Calculated properties

Calculations on K2TiN2 (P-3m1) with MS-PBEl yield a density of states within about 0.2 eV of the Fermi level of 0.463 states/eV per atom. With r²SCAN, we obtain for MnFeAu4Ga2 (P4/mmm) (on the lattice of MnFePt4Ga2) a density of states within about 0.2 eV of the Fermi level of 0.413 states/eV per atom, a spin polarisation near the Fermi level of -32.55 %, a largest spin moment on one atom of 4.040 μB and an orbital moment of the most magnetic element of -0.020 μB. Calculations on KLaNbTiO6 (F-43m) with GGA-PBEsol yield a density of states within about 0.2 eV of the Fermi level of 0.209 states/eV per atom. Calculations on Ir3Ni (R-3m) with GGA-PBEsol yield a density of states within about 0.2 eV of the Fermi level of 1.281 states/eV per atom, a mean Fermi velocity of 4.054 10⁵ m/s, a spin polarisation near the Fermi level of -3.84 % and a largest spin moment on one atom of 0.087 μB. Calculations on Sc4PdPt3 (R-3m) (on the lattice of Sc4PdNi3) with r²SCAN yield a density of states within about 0.2 eV of the Fermi level of 0.557 states/eV per atom. With r²SCAN, we obtain for TiWAl6 (C2/m) (+0.5% uniaxial strain along [100]) a density of states within about 0.2 eV of the Fermi level of 0.190 states/eV per atom, an energy relative to the unstrained cell of 0.305 meV/atom and a uniaxial stress, positive in tension of 1.327 GPa. With HSE, we obtain for Mg3RuPd2InGa2 (Amm2) a density of states within about 0.2 eV of the Fermi level of 0.274 states/eV per atom. Calculations on TiTaIrRu5 (Pmm2) with SCAN yield a density of states within about 0.2 eV of the Fermi level of 1.095 states/eV per atom. With GGA-PBEsol, we obtain for La2PtAs2 (P63/mmc) (+3% biaxial strain in the (0001) plane, other dimensions held) a density of states within about 0.2 eV of the Fermi level of 0.116 states/eV per atom, an energy relative to the unstrained cell of 31.59 meV/atom and a mean in-plane stress, positive in tension of 6.475 GPa. With OFR2, we obtain for MnRu3Al2 (P4/mmm) (on the lattice of MnCo3Al2) a density of states within about 0.2 eV of the Fermi level of 0.537 states/eV per atom, a spin polarisation near the Fermi level of 33.14 % and a largest spin moment on one atom of 2.153 μB. Calculations on Ba2Ag4Sn3Pb (P-4m2) with GGA-PBEsol yield a density of states within about 0.2 eV of the Fermi level of 0.488 states/eV per atom. Calculations on V2PdCu (P4/mmm) (+3% shear strain between [001] and [110]) with mBEEF yield a density of states within about 0.2 eV of the Fermi level of 0.806 states/eV per atom, a mean Fermi velocity of 3.361 10⁵ m/s, an energy relative to the unstrained cell of 4.516 meV/atom and a shear stress of 3.701 GPa. Calculations on LaAuAg (I4mm) (on the lattice of HfAuAg) with r²SCAN yield a density of states within about 0.2 eV of the Fermi level of 0.380 states/eV per atom and a mean Fermi velocity of 7.318 10⁵ m/s. Calculations on USbAs (P4/nmm) with r²SCAN yield a density of states within about 0.2 eV of the Fermi level of 1.042 states/eV per atom, a spin polarisation near the Fermi level of 58.82 % and a largest spin moment on one atom of 1.961 μB. Calculations on Al2B3N3As2 (R3m) with rev-vdW-DF2 yield a density of states within about 0.2 eV of the Fermi level of 0.128 states/eV per atom. When unstrained MnGa4 (cubic PtHg4 type, Im-3m) is measured, the ordered moment is 0.8 μB (for Mn, 1.5 K, neutron powder diffraction). With DFT-LDA, we obtain for MnGa4 (Im-3m) (+1.5% shear strain between [110] and [001]) (remark: not the ground state) a density of states within about 0.2 eV of the Fermi level of 0.539 states/eV per atom, a spin polarisation near the Fermi level of 33.95 % and a largest spin moment on one atom of 0.442 μB.